{"compound": "Sn4PbSi3", "space_group": "No. 160", "system": "on the lattice of Sn4GeSi3", "method": "HSE06", "remark": "without LO-TO splitting", "top zone-centre optical mode [cm-1]": 480}
{"compound": "rock-salt ZnO", "system": "+1.8% shear strain between [110] and [001]", "method": "GGA-PBEsol", "remark": "without LO-TO splitting", "top zone-centre optical mode [cm-1]": 240, "experiment": "ZnO (P63mc): highest zone-centre phonon = 552 cm⁻¹ (the silent B1 mode, at 10 K, by inelastic neutron scattering, on a single crystal)"}